Calculated properties

Crystal; Symmetry; Case; Theory; Remark; Result; expt.
Cd4BeS5; I-4, No. 82; -; HSE06; -; calculated minimum direct energy gap 2.64 eV; -
mullite-type Bi2Ga4O9; -; -; evGW0; -; calculated energy gap 5.13 eV; band gap = 2.75 eV (powder)
La4GeS3; I4/mmm; -; r2SCAN; -; bulk elastic modulus 75 GPa; -
TlSe-type thallium monosulfide; -; -; r²SCAN+rVV10; -; V/N 25.9 A^3/atom; volume = 25.76 Å³/atom (diffraction)
FeIn3; P42/mnm, No. 136; -; r2SCAN; -; V/N 21.8 A^3/atom; -
Nb2AsO6F; Imma; (013) surface; r2SCAN; perhaps lowered by a distortion; surface energy γ 0.16 J m⁻²; -
delafossite AgScO2; R-3m; temperature: 300, mass of: Ag, mass: 63.5; Boltzmann equation in r²SCAN, with Ag's mass set to 63.5; -; "average lattice thermal conductivity at 300 K (BTE, r2SCAN) with the atomic mass of one element changed 24.86 W/(m·K); maximum directional κL at 300 K from the r2SCAN phonon Boltzmann transport equation with one element's mass modified 32.06 W/(m·K); lattice thermal conductivity along the least conductive direction at 300 K (BTE, r2SCAN, one element's atomic mass modified) 21.25 W/(m·K); lattice thermal conductivity anisotropy κ_max/κ_min at 300 K with one element's mass changed (BTE, r2SCAN) 1.51; isotopically pure average lattice thermal conductivity at 300 K (r2SCAN, BTE, one element's mass changed) 24.94 W/(m·K); average phonon linewidth-to-frequency ratio at 300 K from the r2SCAN Boltzmann transport equation with the mass of one element modified 3.34 %"; -
BaSrTi2O6 (BST50); P4/mmm, No. 123; (110) facet; r2SCAN; -; surface energy γ 1.25 J m⁻²; -
Al2CS; I-42d, No. 122; -; derived from AMSET without the carriers' screening of phonons (r²SCAN's bands fitted to HSE06's, with spin-orbit coupling), and from the phonons' Boltzmann equation (r²SCAN); -; n-type zT_max at 900 K with κ_lat extrapolated from 300 K 0.053; -
Sr3Ge2O7; I4/mmm, No. 139; -; HSE06; -; "calculated minimum direct energy gap 4.00 eV; calculated band-gap energy (incl. SOC) 3.44 eV; crystal density 5.95 g/cc; decomposition energy (negative if stable) 101 meV per atom"; -
Na3AlAs2; Ibam, No. 72; -; a model fitted to full electron-phonon transport (PBEsol, on bands fitted to HSE06's); -; (S²σ)_max for electrons 4 μW/(cm K²); -
Cu2Mn3O8; C2/m, No. 12; -; r2SCAN; -; "maximum local moment m_max 2.50 Bohr magnetons; net magnetization 0.00 T; min(E_non-FM) − EFM -2 meV per magnetic atom"; -
Tb3Sb5O12; I-43m, No. 217; -; HSE06; 4f levels left out; calculated energy gap 4.24 eV; -
Na6CaBr8; Fm-3m, No. 225; -; HSE06; -; "HSE06 maximum zone-center phonon frequency without the non-analytical term correction 221 cm^-1; HSE06 IIR of the most intense line 1139 km/mol per formula unit; volume-normalised total infrared band strength at the HSE06 level 3.85 km/mol per Å³; HSE06-calculated ratio of the strongest infrared line's strength to the summed strength of all lines 68 %; position of the strongest IR peak (HSE06) 123 cm^-1"; -
HoNiIn5; P4/mmm, No. 123; -; r²SCAN+rVV10; 4f moments left out; magnetic moment 0.00 μB/atom; -
BeCdSi2Sb4; I-4, No. 82; (101) facet; r2SCAN; may be polar; surface energy γ 0.68 J m⁻²; -
BaCdF4; Cmc21; -; r²SCAN+rVV10, without spin-orbit coupling, over all directions; -; electron effective mass 0.60 m₀; -
O-Ti2NbAl; -; (041) facet; r2SCAN; -; surface energy γ 2.21 J m⁻²; -
Mg4TeSe2S; I-42m, No. 121; -; r2SCAN; -; "G 17 GPa; elastic modulus (E) 46 GPa"; -
CaMg30VO32; P4/mmm, No. 123; -; r²SCAN+U; -; "MFP above which phonons contribute half of κL at 300 K from the Boltzmann transport equation with r²SCAN+U 169.1 nm; Γ_4ph/Γ_total of heat-carrying phonons at 300 K (r2SCAN+U, BTE) 3.4 %"; -
Lu2Te3 (lutetium(III) telluride); Fddd, No. 70; -; Boltzmann equation in r²SCAN; -; "ratio of coherence conductivity κc to total lattice thermal conductivity κL at 300 K (BTE with the r2SCAN functional) 6.68 %; ratio of κL in the most conductive direction to that in the least conductive at 300 K (Boltzmann transport, r²SCAN) 1.15; lowest directional κL at 300 K (r2SCAN, phonon BTE) 2.20 W/(m·K); mean phonon Γ/ω at 300 K (r2SCAN BTE) 1.21 %; r²SCAN-calculated mean κph at 300 K 2.3 W/(m·K)"; -
In4SnS8 (stannum indium sulfide); R3m, No. 160; -; HSEsol; -; "calculated minimum direct energy gap 1.36 eV; calculated band-gap energy (incl. SOC) 1.31 eV; crystal density 4.64 g/cc; decomposition energy (negative if stable) 18 meV per atom"; In4SnS8 (cubic, Fd-3m): optical gap = 2.08 eV (powder, 298 K, diffuse reflectance Tauc plot)
Ca2TiO4; Pbca; -; HSE06; -; ε(0) 61.2; -
La3Ir2O; C2/c, No. 15; -; r²SCAN, intrinsic part, bands filled at 300 K; -; "unconventional spin Hall conductivity (r²SCAN, spin polarisation along the spin flow) 161 ħ/e S/cm; spin Hall conductivity (r2SCAN) 123 ħ/e S/cm"; -